Computed values

At the LDA level, Ge2Si (I4/mmm) shows a volume of 16.9 Å³/atom.
As measured, FeCu2GeS4 (I-42m) has a volume of 18.63 Å³/atom (diffraction). At the SevenNet-0 (machine-learned potential) level, stannite-type FeCu2GeS4 shows a volume of 18.7 Å³/atom.
According to PET-OMAD-S+D3(BJ) (machine-learned potential), tetragonal ZrSi3O8 (P-4m2, tetragonal) (ε_biax = -3% in the (001) plane) has a volume of 19.4 Å³/atom.
As measured, PbFBr (P4/nmm) has a volume of 22.10 Å³/atom (diffraction). At the r²SCAN level, tetragonal PbFBr (P4/nmm, tetragonal) (remark: doubtful) shows a volume of 22.5 Å³/atom.
According to PBEsol, tetragonal SnTiSr2O6 (I4/m, tetragonal) (uniaxially strained by -1.6% along [001]) has a volume of 12.4 Å³/atom.
Measurements on NiWO4 (P2/c) find a volume of 10.65 Å³/atom (diffraction). According to PBE+U, NiWO4 (P2/c) has a volume of 11.2 Å³/atom.
Experiment gives unstrained Cu3Ba2YO7 (Pmmm) a volume of 13.24 Å³/atom (diffraction). At the PBEsol level, orthorhombic Cu3Ba2YO7 (uniaxially strained by +1% along [100]) shows a volume of 13.1 Å³/atom.
At the MACE-MPA-0 (machine-learned potential) level, Fe2GaO4 (Imma) (+2.4% biaxial strain in the (001) plane) shows a volume of 11.5 Å³/atom.